With DFT (PBE), we obtain for the point defect N$_{\mathrm{O}}$ (next to 3 Al) in ordered InGa$_{0.5}$Al$_{0.5}$O$_{3}$ (P$\bar{6}$m2) (substituted fraction x = 1/18) a unit-cell edge length a of 3.336 Å, a c-axis length of 12.15 Å, an average bond length at the dopant site (3 nearest neighbors) of 1.957 Å and a volumetric strain based on volume per atom of 0.606 %.

With DFT (PBE), we obtain for hafnia (P4<sub>2</sub>/nmc) (at a (001) biaxial strain of +1%) a unit-cell edge length a of 3.639 Å and a c-axis length of 5.221 Å.

With DFT (PBE), we obtain for the (010) surface of GeSnO4 (Cmmm) (13.3 Å film) an electron affinity (EA) of 6.60 eV.

Measurements on WS2 (P63/mmc) find a smallest direct gap of 1.97 eV (roughly, as the A exciton's energy, at an unstated temperature, by spectroscopic ellipsometry, on exfoliated multilayer flakes). With PBE0@PBE, we obtain for a nanosheet of tungstenite (tungsten disulphide) (P6<sub>3</sub>/mmc) (number of layers: 1) a calculated smallest direct gap of 3.062 eV.

Calculations on a neutral Be vacancy in alpha-quartz beryllium fluoride (P3<sub>1</sub>21) (supercell of 27 atoms) with HSE06@PBE yield a calculated widest gap in the density of states around E<sub>F</sub> of 6.611 eV, a calculated HOMO-LUMO energy gap ΔE<sub>HL</sub> of 2.656 eV, a total spin magnetic moment of the cell of 2 Bohr magnetons and a maximum atom-resolved spin moment of 0.378 Bohr magnetons.

With HSE06+D3(BJ), we obtain for SrLi<sub>4</sub>N<sub>2</sub> (I4<sub>1</sub>/amd) a calculated smallest direct gap of 2.167 eV.

Calculations on B on the C site in NbTiC<sub>2</sub> (R-3m) (1 of 14 replaced) with WC yield a density of states N(E) averaged over approximately E<sub>F</sub> ± 0.4 eV of 0.315 states/eV per atom.

With DFT (PBE), we obtain for a sheet of Sn2PtSSe5 (Cm) (2 layers) (remark: doubtful) an electron affinity (EA) of 4.87 eV.